Calculated properties

Q: What does DFT (PBEsol) give for Ti3GeN4O2 (P1) (remark: doubtful)?
A: The hole mass (harmonic mean over directions) is 1.835 m_e.

Task: estimate the SevenNet-0 (machine-learned potential) result for Mn3Mo (Immm) (remark: doubtful: it relaxed to a cell whose proportions differ from the given one's by over 8%).
Answer: formation energy -0.02 eV per atom

Task: estimate the PET-OMAD-S (machine-learned potential) result for Ba2 Ga2 Nb1 O10 Ta1 (P-1, No. 2) (biaxial ε_∥ = -1.2%, (001) plane).
Answer: volume 14.1 Å³ per atom

Q: What does LAK give for Ag1 Al1 Zn1 (P-6m2, No. 187) (remark: doubtful)?
A: The mean Fermi velocity is 8.579 10⁵ m/s.

Q: What does DFT (r2SCAN) give for CsNO3 (cesium nitrate) (Pmmn, No. 59) (biaxial ε_∥ = -1%, (100) plane)?
A: The longest distance from N to its first shell of neighbours is 1.256 Å and the strain normal to the (100) plane is 0.726 %.

Task: estimate the hybrid DFT (HSE06) result for C3 Ta4 Ti2 (P3m1, No. 156).
Answer: calculated band gap 0.00 eV

Task: estimate the DFT (PBEsol) result for As1 Ge1 La1 Ru2 (I4mm, No. 107).
Answer: volume 18.2 Å³ per atom

Q: What does PET-MAD-S 1.6+D3(BJ) (machine-learned potential) give for TeAsCl (P3m1)?
A: The shear modulus (Hill average) is 17.76 GPa, the Young's modulus (Hill average) is 43.94 GPa, the elastic constant C11 is 69.70 GPa, the elastic constant C12 is 17.47 GPa, the elastic constant C13 is 14.79 GPa and the elastic constant C33 is 33.21 GPa.

Q: What does DFT (PBEsol) give for K2CoF2Br2 (C2/m) (+1% biaxial strain in the (001) plane) (remark: doubtful: the cell isn't fully relaxed)?
A: The magnetic moment is 0.43 μB per atom.

Q: What does DFT (r2SCAN) give for K2 S4 Zn1 Zr1 (P2/m, No. 10)?
A: The lowest optical phonon at the zone centre (negative if imaginary) is -37.67 cm⁻¹.

Q: What does optB88-vdW give for Ag3 Mg1 (Pmmm, No. 47)?
A: The density of states within about 0.2 eV of the Fermi level is 0.291 states/eV per atom and the mean Fermi velocity is 11.10 10⁵ m/s.

Q: What does MACE-MPA-0 (machine-learned potential) give for NaAcPb2Se4 (I4/mmm)?
A: The shear modulus (Hill average) is 21.48 GPa, the Young's modulus (Hill average) is 54.94 GPa, the elastic constant C11 is 102.6 GPa, the elastic constant C12 is 17.43 GPa, the elastic constant C13 is 16.20 GPa and the elastic constant C33 is 72.81 GPa.

Task: estimate the N12 result for CuHg2InTe4 (Cm).
Answer: volume 32.6 Å³ per atom

Q: What does hybrid DFT (HSE06) give for Zr2InB2 (Cmmm)?
A: The density of states within about 0.2 eV of the Fermi level is 0.259 states/eV per atom, the shear modulus (Hill average) is 89.31 GPa, the Young's modulus (Hill average) is 214.7 GPa, the Poisson's ratio (Hill average) is 0.202, the longitudinal speed of sound in a polycrystal is 5.857 km/s and the transverse speed of sound in a polycrystal is 3.580 km/s.

Q: What does AM05 give for KNaAg2C4N4 (P2/m) (at 4 GPa)?
A: The calculated smallest direct gap is 2.539 eV.

Task: estimate the DFT (PBEsol) result for O2 Rb1 Sc1 (P63/mmc, No. 194) (under an applied pressure of 3 GPa).
Answer: volume 14.0 Å³ per atom
In the lab, O2 Rb1 Sc1 (P63/mmc) at ambient pressure shows a volume of 14.63 Å³/atom (diffraction).